Computed values

We ran r2SCAN on L10 GaMn (space group #123) (at a pressure of 9 GPa) and found that its net magnetic moment μ is 1.36 μ_B/atom.
When AlFeCrSb (space group #4) (uniaxial [001] strain of -1%) is calculated with PBE, the net magnetic moment μ is 0.99 μ_B/atom.
When Fe2Mg2OF6 (space group #227) is calculated with PBE+U, the net magnetic moment μ is 0.00 μ_B/atom.
In experiments on unstrained NaFeO2 (R-3m), the saturation moment per atom is 1.25 μB (in a saturating field, pulsed-field magnetization to 25 T). When NaFeO2 (space group C2/m) (-0.5% biaxial strain in the (100) plane) is calculated with SCAN, the net magnetic moment μ is 0.00 μ_B/atom.
In experiments on unstrained Fe0.625Ni0.375 (alloy), the saturation moment per atom is 1.914 μB (2 K, mean moment, mainly fcc). We ran optB88-vdW on Ni3Fe5 (space group #65) (+2.4% (100) biaxial strain, out-of-plane dimension fixed) and found that its net magnetic moment μ is 1.63 μ_B/atom.
We ran r2SCAN on VHfO4 (space group #65) (uniaxial [001] strain of +0.75%) and found that its net magnetic moment μ is 0.17 μ_B/atom.
When Fe4RbCsAs4 (space group #65) (-2.4% (100) biaxial strain) is calculated with LDA, the net magnetic moment μ is 0.33 μ_B/atom.
We ran PBEsol on NiCo5Ta2Ti2 (space group #99) and found that its net magnetic moment μ is 0.32 μ_B/atom.